Computed values

Formula, Symmetry, Case, measured, Theory, Remark, Result
Au3AgZn4, R-3m, -, -, hybrid DFT (HSE06), -, formation energy from the elements -0.22 eV/atom
Mg4Zn4S7Se, "P3m1, trigonal", -, -, PET-OMat-S+D3(BJ) (machine-learned potential), -, C44 15.80 GPa; Poisson's ratio (Voigt–Reuss–Hill average) 0.351; polycrystalline longitudinal sound velocity 5.362 km/s; v_t (polycrystal) 2.571 km/s; Debye temperature derived from elastic moduli 310.9 K
Ca2MgAsClI2, "Pm, monoclinic", -, -, BEEF-vdW, -, CBM effective mass 0.37 m₀
HfZr2TiO8, "Cmm2, orthorhombic", -, -, hybrid DFT (HSE06), -, theoretical direct band gap 4.268 eV
Mg4ZnGa, "P4/mmm, tetragonal", -, -, DFT (r2SCAN), doubtful, electronic DOS in a window of about ±0.2 eV centered on the Fermi energy 0.294 states/eV per atom
4H-SnS2, P63mc, +3.38% shear strain between [1-100] and [0001], "unstrained SnS2 (4-layer polytype, P63mc): band gap = 2.22 eV (optical absorption)", HSE06+D3(BJ), -, theoretical VBM–CBM gap 2.16 eV
Ag2Au2Al, "C2/m, monoclinic", -, -, EAM (force field), -, Voigt–Reuss–Hill shear modulus 31.15 GPa; Young's modulus E in the Hill approximation 86.39 GPa; Γ-point frequency of the computational cell's topmost phonon branch 240.2 cm^-1; Poisson's ratio (Voigt–Reuss–Hill average) 0.387; polycrystalline longitudinal sound velocity 3.661 km/s; v_t (polycrystal) 1.573 km/s
V2TiSiC4, "P3m1, trigonal", -, -, GFN1-xTB (tight binding), -, volume 11.0 Å³ per atom
HfGeTe, "P4/nmm, tetragonal", -, -, DFT (LDA), doubtful, electronic DOS in a window of about ±0.2 eV centered on the Fermi energy 0.159 states/eV per atom
LaHgO6I, "P312, trigonal", -, -, B1WC, -, theoretical VBM–CBM gap 3.10 eV
CsCuC2, P4/mmm, -, -, B3LYP+SOC, -, C44 1.10 GPa; Poisson's ratio (Voigt–Reuss–Hill average) 0.299
Ti6In2O, "P4/mmm, tetragonal", -, -, DFT-PBEsol, -, volume 15.6 Å³ per atom
WSnO4, "Pnna, orthorhombic", (001) plane strained biaxially by +1%, "unstrained WSnO4 (α, orthorhombic, Pnna): band gap = 1.7 eV", DD-r2SCANH, -, theoretical VBM–CBM gap 2.82 eV
Ti6Nb3NiPd2, "Cmmm, orthorhombic", "[100], [001] shear strain component = +3.38%", -, DFT (r2SCAN), without LO-TO splitting, ω_max(Γ) 265 cm^-1
NaBe4As3, "P4/mmm, tetragonal", -, -, r2SCAN0, -, theoretical direct band gap 2.521 eV
monoclinic tungsten diphosphide, -, "+3% strain along the [100] axis, no transverse cell relaxation", -, DFT (r2SCAN), -, "electronic DOS in a window of about ±0.2 eV centered on the Fermi energy 0.291 states/eV per atom; E_strained − E_unstrained 16.84 meV per atom; σ (uniaxial, tension positive) 11.64 GPa"
AlInSi2O7, C2, -, -, SevenNet-l3i5 (machine-learned potential), -, formation energy from the elements -2.54 eV/atom
HfNb2C2, "R-3m, rhombohedral", -, -, optB88-vdW, -, electronic DOS in a window of about ±0.2 eV centered on the Fermi energy 0.292 states/eV per atom
ScIn3GaN5, R3m, -0.75% biaxial strain in the (0001) plane, -, HISS, -, theoretical direct band gap 2.205 eV; E_strained − E_unstrained 1.682 meV per atom; average in-plane stress (σ_xx + σ_yy)/2 (tensile > 0) -2.573 GPa
WS3 (tungsten(VI) sulfide), "P6/mmm, hexagonal", -, -, DFT-PBEsol, -, electronic DOS in a window of about ±0.4 eV centered on the Fermi energy 0.506 states/eV per atom; Γ-point frequency of the computational cell's topmost phonon branch 466.6 cm^-1
RaAl2Br6, "R3, rhombohedral", -, -, r2SCAN+D3(BJ), -, Γ-point frequency of the computational cell's topmost phonon branch 457.0 cm^-1
H2As2ZrO6, "P-3m1, trigonal", lattice parameters set to H2P2ZrO6 values, -, HSE06+BSE, -, lowest direct exciton binding energy 0.962 eV; refractive index n at 589 nm with electron-hole interaction 1.911
Mg2Cd2ZnTe5, "R3m, rhombohedral", "[0001], [1-100] shear strain component = +3.38%", -, PET-OMat-S (machine-learned potential), -, E_strained − E_unstrained 1.267 meV per atom; τ_shear 0.374 GPa
Ti4VC4, I4/m, -, -, DFT-PBEsol, -, formation energy from the elements -0.82 eV/atom
Li2RbPS4, "I-42m, tetragonal", -, -, r2SCAN+D4, -, average electronic part of the relative permittivity 3.817; isotropically averaged refractive index n(λ → ∞) 1.954; birefringence Δn (n_e − n_o) 0.010
Ga3BN2P2, "P-4m2, tetragonal", -, -, DFT-PBEsol, -, lowest q = 0 optical phonon frequency ν_opt (minus sign if imaginary) 114.6 cm^-1
Ti4AuAg, "Cmmm, orthorhombic", -, -, SevenNet-0 (machine-learned potential), -, volume 17.2 Å³ per atom
Zr3Al, Pmmn, on the lattice of Zr3Sn, -, TM, "doubtful: the average over energy may be far from the value at the Fermi level itself, and can even change the other way", electronic DOS in a window of about ±0.2 eV centered on the Fermi energy 0.956 states/eV per atom
Rb2GaAlO4, "I-4, tetragonal", -, -, DFT (r2SCAN), -, formation energy from the elements -2.43 eV/atom
MgCdSi2As4, "I-4, tetragonal", -, -, DFT-PBEsol, -, B_0 65 GPa
Hf3ZrSe5Te3, "P3m1, trigonal", -, -, HISS+SOC, -, electronic DOS in a window of about ±0.4 eV centered on the Fermi energy 0.148 states/eV per atom
RbK2Br3, "P-3m1, trigonal", -, -, mBEEF, -, volume 38.6 Å³ per atom